compound	space group	system	functional	calculated minimum direct energy gap [eV]	experiment
trigonal Ga2TeSe	P3m1	at p = 4 GPa	revPBE+D3(BJ)	0.356	GaTe0.5Se0.5 (alloy, monoclinic, C2/m): band gap = 1.8 eV (nanostructure, photoluminescence)
HCl	I4mm	at 1 GPa	r²SCAN+D3(BJ)	5.973	-